1. Cd₅SSe₂Te₂ [R3m, no. 160]: PBE+D3 (remark: doubtful: it includes the strain energy of another functional's geometry) formation energy -0.59 eV per atom
2. Nb, (1 1 0)-oriented surface, 13.8 Å thick: SCAN (remark: doubtful: it includes the strain energy of another functional's geometry) surface energy 2.16 J/m²; vs measured: Nb (Im-3m): mean surface energy = 2.1 J/m² (high temperature, printed temperature unit doubtful)
3. Co₂FeNi [P4/mmm, no. 123]: EAM (force field) bulk modulus 161 GPa
4. zinc-blende AlP [F4̄3m, no. 216], (1 1 0)-oriented surface, 7.7 Å thick: DFT (LDA) calculated smallest direct gap 1.725 eV; vs measured: bulk AlP (cubic, F-43m): smallest direct gap = 3.6 eV (4.2 K, at Γ point)
5. CdCl₈Li₅Na [Immm, no. 71]: DFT (PBE) shear modulus (Hill average) 14.21 GPa, Young's modulus (Hill average) 36.12 GPa, highest zone-centre vibration of the computed cell 346.2 cm⁻¹, energy of mixing from Na6CdCl8 and Li6CdCl8 in the Fm-3m structure 8.366 meV/atom, Poisson's ratio (Hill average) 0.271, longitudinal speed of sound in a polycrystal 4.234 km/s
6. AgAlCo [I4mm, no. 107]: DFT (PBEsol) lattice constant a 2.884 Å, lattice constant c 9.664 Å
7. BaScGeSi, (010) film, about 8 Å thick (on the ordered crystal's own axes), with Al for the outermost Ge: DFT (PBE) work function 3.31 eV
8. As₂Ga₃P [P3m1, no. 156]: DFT (PBEsol) lattice constant a 3.949 Å, lattice constant c 9.672 Å
9. beta-Cu₂HgI₄ [I4̄2m, no. 121]: DFT (PBEsol) calculated smallest direct gap 0.823 eV; vs measured: Cu2HgI4 (I-42m): band gap = 1.96 eV (film, optical measurement)
10. AsNb [I4₁md, no. 109], substitutional Ti impurity at the Nb site, 1 of 18 replaced: DFT (PBE) (remark: doubtful: it includes the strain energy of another functional's geometry) substitution energy -0.41 eV
11. NbS₄V [P6̄m2, no. 187], substitutional Ru impurity at the Nb site, 1 of 4 replaced: rVV10 substitution energy 0.85 eV
12. AlInP₂ [P3m1, no. 156], substitutional Si impurity at the P site (next to 1 Al and 3 In), 1 of 18 replaced: HSEsol calculated widest gap near the Fermi level 1.364 eV, calculated gap between filled and empty levels 0.082 eV, net spin moment of the cell 1 μB, largest spin moment on one atom 0.116 μB; vs measured: In0.5Al0.5P (zincblende random alloy, F-43m): smallest direct gap = 2.6 eV (film, low-temperature optical absorption)
13. Ni, (0 0 1)-oriented surface, 3.5 Å thick: DFT (PBE) (remark: doubtful: it includes the strain energy of another functional's geometry) surface energy 2.17 J/m²; vs measured: Ni (Fm-3m): mean surface energy = 1.9 J/m² (solid-vapour, near melting point)
14. Pb₄Pd [Ccce, no. 68]: DFT (PBEsol) (remark: doubtful) density of states within about 0.2 eV of the Fermi level 0.505 states/eV per atom
15. CoNiSi4 [C2/m], (100) surface, 18.5 Å film: DFT (r2SCAN) density of states within about 0.2 eV of the Fermi level 0.180 states/eV per atom
16. I₆LiNaO₁₆ [P4̄, no. 81], neutral O vacancy (site 4 of 4), 24-atom cell, chemical potentials of the pure elements: DFT (PBE) formation energy 1.69 eV
17. TiMoC [I-4m2], (100) surface, 4.2 Å film: DFT (LDA) density of states within about 0.2 eV of the Fermi level 0.723 states/eV per atom
18. Hf₃N₈Nb₄Zr [P6̄m2, no. 187]: DFT (r2SCAN) density of states within about 0.4 eV of the Fermi level 0.354 states/eV per atom, energy of mixing from HfNbN2 and ZrNbN2 in the P-6m2 structure 0.180 meV/atom
19. FSbSe₂Sr [P4/nmm, no. 129], two-dimensional crystal, 2L: r2SCAN+D3(BJ) mean distance to the nearest neighbour 2.584 Å, height between the outermost atoms 25.60 Å, mean spacing of the layers 14.30 Å
20. C₂SiTa [P3m1, no. 156], substitutional In impurity at the Si site (site 1 of 2), 1 of 8 replaced: DFT (PBEsol) density of states within about 0.4 eV of the Fermi level 0.206 states/eV per atom
21. C₄GeSi₃Sn₂ [Cm, no. 8], substitutional B impurity at the C site (site 3 of 4), 1 of 12 replaced: DFT (PBEsol) density of states within about 0.4 eV of the Fermi level 0.076 states/eV per atom
22. alpha-cristobalite O₂Si [P4₃2₁2, no. 96], (0 0 1)-oriented surface, 8.6 Å thick: PBE+D3 calculated band gap 3.74 eV; vs measured: bulk O2Si (amorphous, fused silica): band gap = 9.0 eV (298 K)
23. rock-salt BaO, substitutional Cl impurity at the O site, 1 of 16 replaced: hybrid DFT (HSE06) (remark: doubtful) net spin moment of the cell 0.249 μB, largest spin moment on one atom 0.004 μB
24. AuCoZr₄ [I422, no. 97], neutral Co on the Au site, 24-atom cell, chemical potentials of the pure elements: DFT (PBE) formation energy 0.16 eV